Calculated properties

Calculations on zinc-blende SiGe in F-43m (+1.5% biaxial strain in the (001) plane) with DFT-PBE yield a density of 3.712 g/cm³, a mean distance to the nearest neighbour of 2.446 Å, a shortest distance from Si to its first shell of neighbours of 2.446 Å, a longest distance from Si to its first shell of neighbours of 2.446 Å and a strain normal to the (001) plane of -1.076 %. Calculations on rock-salt CsCl in Fm3̄m, #225 with DFT-r2SCAN yield a density of 3.249 g/cm³, a mean distance to the nearest neighbour of 3.504 Å, a lattice constant a of 7.008 Å and a mean distance from the Cl site to its 6 nearest neighbours of 3.504 Å. Experiment gives it a density of 3.23 g/cm³ (halite type, high-temperature phase) and a = 7.02 Å (β, rock salt, near transition point, 445 C). With DFT-PBEsol, we obtain for AgHgI₂ in P3m1, #156 a density of 6.165 g/cm³, a mean distance to the nearest neighbour of 2.847 Å, a lattice constant a of 4.555 Å, a lattice constant c of 8.430 Å and a mean distance from the Hg site to its 4 nearest neighbours of 3.092 Å. Calculations on PbSi₂N₄ in I4̄2d, #122 with DFT-PBE yield a density of 6.279 g/cm³, a mean distance to the nearest neighbour of 1.817 Å, a lattice constant a of 6.921 Å, a lattice constant c of 7.054 Å and a mean distance from the Pb site to its 4 nearest neighbours of 2.151 Å. With rev-vdW-DF2, we obtain for VW₃S₇Se in P3m1, #156 a density of 6.941 g/cm³, a mean distance to the nearest neighbour of 2.412 Å, a lattice constant a of 3.185 Å, a lattice constant c of 24.66 Å and a mean distance from the V site to its 6 nearest neighbours of 2.358 Å. With DFT-PBEsol, we obtain for ordered Cd₀.₂₅Zn₀.₇₅Te in Pm, #6 a density of 5.816 g/cm³, a mean distance to the nearest neighbour of 2.641 Å, a lattice constant a of 7.152 Å, a lattice constant b of 4.338 Å, a lattice constant c of 7.537 Å and a β of the conventional cell of 90.03 °. With DFT-PBE, we obtain for tetragonal PbTiO₃ in P4mm, #99 a density of 7.141 g/cm³, a mean distance to the nearest neighbour of 1.990 Å, a lattice constant a of 3.839 Å, a lattice constant c of 4.782 Å and a shortest distance from Pb to another atom of 2.484 Å. As measured, it has a density of 7.9 g/cm³ (single crystal) and a = 3.899, c = 4.167 Å (158 K, diffraction). Calculations on LaGaBi2O6 in R3 with DFT-PBE yield a density of 7.835 g/cm³, a mean distance to the nearest neighbour of 2.138 Å, a lattice constant a of 5.843 Å, a lattice constant c of 15.54 Å and a mean distance from the Bi site to its 6 nearest neighbours of 2.425 Å. Calculations on ordered Mg₀.₅Zn₀.₅F₂ in I4₁/a, #88 with DFT-PBE yield a density of 3.953 g/cm³, a mean distance to the nearest neighbour of 1.968 Å, a lattice constant a of 5.013 Å, a lattice constant c of 11.08 Å and a mean distance from the Mg site to its 8 nearest neighbours of 2.261 Å. Calculations on CuAu-ordered GaInSb2 in P-4m2 with DFT-PBE yield a density of 5.351 g/cm³, a mean distance to the nearest neighbour of 2.754 Å, a lattice constant a of 4.540 Å, a lattice constant c of 6.444 Å and a mean distance from the In site to its 4 nearest neighbours of 2.847 Å. Calculations on GaIn₃PSb₂As in Pm, #6 with DFT-r2SCAN yield a density of 5.398 g/cm³, a mean distance to the nearest neighbour of 2.568 Å, a lattice constant a of 7.136 Å, a lattice constant b of 4.357 Å, a lattice constant c of 7.554 Å and a β of the conventional cell of 90.19 °. With DFT-PBEsol, we obtain for Ga5SbP2As4 in R3 a density of 4.996 g/cm³, a mean distance to the nearest neighbour of 2.411 Å, a lattice constant a of 7.111 Å, a lattice constant c of 18.95 Å and a mean distance from the Sb site to its 4 nearest neighbours of 2.725 Å.